Compound; Symmetry; System; Functional; Remark; Mean atomic volume [A^3/atom]; experimental value
tetragonal Mo5Si3; -; +4.5% biaxial strain in the (110) plane; PET-OMat-S (machine-learned potential); -; 15.3; unstrained Mo5Si3 (I4/mcm): volume = 14.17 Å³/atom (diffraction)
hcp Ru; -; +1.5% biaxial strain in the (10-10) plane; DFT (PBE); -; 14.0; unstrained Ru (P63/mmc): volume = 13.57 Å³/atom (diffraction)
Na6AsPO8; P23; -; r2SCAN meta-GGA; -; 13.2; -
Ti4AlN3; P63/mmc; -3% uniaxial strain along [0001]; GFN1-xTB (tight binding); -; 10.1; unstrained Ti4AlN3 (P63/mmc): volume = 11.33 Å³/atom (diffraction)
GeSnO4; Pmn21; -; DFT-LDA; -; 10.4; -
PbSrTi2O6; P4/mmm; at 10 GPa; revPBE; -; 11.9; -
ZrGeO4; I-4m2; -; rigid-ion Morse (force field); doubtful: it relaxed to a cell whose proportions differ from the given one's by over 8%; 12.3; ZrGeO4 (I41/a): volume = 10.41 Å³/atom (diffraction)
TiSiO4; C2; +0.5% biaxial strain in the (100) plane; DFT (PBE); -; 19.0; -
ordered Sn0.8Ge0.2Se0.2Te0.8; R3m; +1.2% biaxial strain in the (0001) plane; DFT (PBEsol); -; 29.5; -
PtS2; P-3m1; +1.6% biaxial strain in the (0001) plane; GFN1-xTB (tight binding); -; 16.3; unstrained PtS2 (P-3m1): volume = 18.26 Å³/atom (diffraction)
ordered HfW0.5Mo1.5N3; P3m1; -1.6% uniaxial strain along [0001]; r2SCAN meta-GGA; -; 10.5; -
ScBi2FeO6; R3; -; CHGNet 0.3.0 (machine-learned potential); -; 13.4; -